1. monoclinic Pd$_3$NiGe$_4$ (space group Pm, #6), ε$_{biax}$ = +2.4% in the (001) plane: PBE theoretical band gap 0.00 eV
2. C15 Cr$_2$Nb (space group Fd$\bar{3}$m, #227), ε$_{biax}$ = +1% in the (111) plane: revPBE density of states within about 0.2 eV of the Fermi level 1.115 states/eV per atom
3. trigonal Bi$_2$Mg$_2$Ca (space group P$\bar{3}$m1, #164): SevenNet-0 (machine-learned potential) volume 31.0 Å³ per atom [experimental value: volume 29.57 Å³/atom (173 K, diffraction)]
4. NaCl-type LaP: PBE bulk modulus 71 GPa [experimental value: bulk modulus 67 GPa]
5. monoclinic Nb$_2$TaC$_3$ (space group C2/m, #12), ordered variant in Immm: PW91 density of states within about 0.4 eV of the Fermi level 0.357 states/eV per atom
6. CaCu5-type Ni$_5$La, ε$_{biax}$ = -0.5% in the (0001) plane: LDA density of states within about 0.2 eV of the Fermi level 0.988 states/eV per atom, spin polarisation near the Fermi level -23.84 %, largest spin moment on one atom 0.287 μB, energy relative to the unstrained cell 0.540 meV/atom, mean in-plane stress, positive in tension -1.481 GPa
7. hexagonal Ga$_4$Ti$_5$ (space group P6$_3$/mcm, #193), +1% axial strain in the [0001] direction: r2SCAN mean transverse strain -0.190 %
8. monoclinic Bi$_4$Ni$_3$ (space group C2/m, #12), ε$_{biax}$ = +1% in the (001) plane: PBE lattice constant a 13.15 Å, lattice constant b 4.227 Å, lattice constant c 5.711 Å, density 11.07 g/cm³, mean distance to the nearest neighbour 2.749 Å, shortest distance from Bi to its first shell of neighbours 2.724 Å